{"compound": "RbNa2LiSc4O8", "space_group": "R3m", "method": "HSE06", "volume per atom [Å³ per atom]": 12.2}
{"compound": "Na₂CaSiO₄ (sodium calcium orthosilicate)", "space_group": "P2₁3, No. 198", "method": "r2SCAN", "volume per atom [Å³ per atom]": 12.9, "measured": "volume = 13.08 Å³/atom (diffraction)"}
{"compound": "LaWB₄", "space_group": "Cmmm, No. 65", "method": "r2SCAN+rVV10", "shear modulus G [GPa]": 173, "modulus of elasticity [GPa]": 405}
{"compound": "GeTa52Se27", "space_group": "I4", "method": "r2SCAN+D4", "net magnetization [Bohr magnetons per atom]": 0.00}